DFT results

HSE06 gives germanane (GeH) (P-3m1) a theoretical band gap of 1.75 eV.
r2SCANh gives UWO6 (R-3) a theoretical band gap of 2.86 eV.
r2SCAN+U gives LiNi4O8 (C2/m) a theoretical band gap of 0.34 eV.
HSE06 predicts that Ag6Cd3Sb4Se9S3 (R3) has a theoretical band gap of 1.25 eV.
r2SCAN gives RuVO4 (P2_1/c) a theoretical band gap of 0.00 eV.
HSE06+D3 gives Te4O9 (P-3) a theoretical band gap of 3.76 eV.
r2SCAN gives TlCuZrTe3 (Cmcm) a theoretical band gap of 0.00 eV.
HSE06 gives Ba2Se7O16 (P1) a theoretical band gap of 4.56 eV.
r2SCAN gives Ga2CN (P-4m2) a theoretical band gap of 0.00 eV.
HSE06 predicts that ordered In0.5Al0.5Sb (I-42d) has a theoretical band gap of 1.33 eV.
PBEsol gives Sc2NbMo2C4H (R3m) a theoretical band gap of 0.00 eV.
HSE06 predicts that ordered RuGe0.5Si0.5 (P2_1) has a theoretical band gap of 0.63 eV. Measurements on RuGe0.5Si0.5 (alloy, P213) find a band gap of 0.2 eV (electrical transport).
r2SCAN+rVV10 predicts that MgHg2In6P5S4 (I-4m2) has a theoretical band gap of 0.00 eV.
HSE06 predicts that SiO2 (P-42_1m) has a theoretical band gap of 7.34 eV. When SiO2 (phase not stated) is measured, the band gap is 9.0 eV (indirect).
r2SCAN gives Co2Ni (I4/mmm) a theoretical band gap of 0.00 eV.
r2SCAN+rVV10 predicts that WFeSi (F-43m) has a theoretical band gap of 0.16 eV.
HSE06 predicts that NaFeS2 (I-42d) has a theoretical band gap of 2.48 eV.
r2SCAN+U gives CrIrF6 (R-3) a theoretical band gap of 1.95 eV.
G0W0 with spin-orbit coupling predicts that ScGa2RhO6 (P2_1/m) has a theoretical band gap of 3.26 eV.
an optimally tuned hybrid with spin-orbit coupling predicts that LaAlO3 (Imma) has a theoretical band gap of 5.91 eV. In the lab, LaAlO3 (rhombohedral perovskite, R-3c) shows a band gap of 5.5 eV (single crystal, 300 K, VUV optical absorption).
r2SCAN+U gives Na2NiO2 (Immm) a theoretical band gap of 2.10 eV.
r2SCAN+rVV10 predicts that KAu3SnSi2Te6 (P312) has a theoretical band gap of 0.84 eV.
r2SCAN+rVV10 predicts that W4Se5S3 (R3m) has a theoretical band gap of 1.12 eV.
HSE06 gives Ga2GeO5 (Pnma) a theoretical band gap of 4.42 eV.
r2SCAN gives Zn2TiGeN4 (I-4) a theoretical band gap of 2.85 eV.
HSE06 predicts that ScNbO4 (I4_1md) has a theoretical band gap of 4.18 eV. Measurements on ScNbO4 (P2/c) find an optical gap of 4.8 eV (from a fit with excitons, not a Tauc plot, at room temperature, by diffuse reflectance, on a powder).
r2SCAN+U predicts that NbVO4 (I4_1md) has a theoretical band gap of 1.11 eV.
HSE06 predicts that K3LiMg2Ge2O8 (Pca2_1) has a theoretical band gap of 5.26 eV.
DD-RSH-CAM with spin-orbit coupling predicts that Sc2O2Se (P-3m1) has a theoretical band gap of 2.43 eV.
GW (G0W0 from HSE06) predicts that GeS (Cmcm) (start: HSE06) has a theoretical band gap of 1.01 eV. Measurements on GeS (Pnma) find a band gap of 1.6 eV.
r2SCAN predicts that Y3AlGeSi4 (I41md) has a theoretical band gap of 0.00 eV.
HSE06 gives CsSn2I5 (Cmmm) a theoretical band gap of 1.13 eV.